We ran HSE on anti-CdI2-type Ti2O (No. 164) and found that its atomic volume is 11.9 Å3/atom.
We ran MACE-MPA-0 (machine-learned potential) on chalcopyrite AgGaTe2 and found that its atomic volume is 31.8 Å3/atom. Measurements on it find a volume of 29.51 Å³/atom (diffraction).
When Ca3 F2 Sn1 (No. 63) is calculated with MS1, the atomic volume is 23.5 Å3/atom.
We ran PET-MAD-S 1.6 (machine-learned potential) on Pt3 Ru1 (No. 65) and found that its atomic volume is 14.8 Å3/atom.
We ran PBEsol+U on Bi1 In2 Ni4 Sb1 Ti4 (No. 82) and found that its atomic volume is 16.6 Å3/atom.
We ran PET-OMAD-S (machine-learned potential) on Ga2 N1 P1 (No. 31) and found that its atomic volume is 15.2 Å3/atom.
When rhombohedral WS2 (biaxially strained by +1.5% in the (0001) plane) is calculated with rev-vdW-DF2, the atomic volume is 18.4 Å3/atom. In the lab, unstrained WS2 (R3m) shows a volume of 17.74 Å³/atom (diffraction).
When C1 Mo1 N1 Ta1 (No. 44) is calculated with GGA-PBEsol, the atomic volume is 10.4 Å3/atom.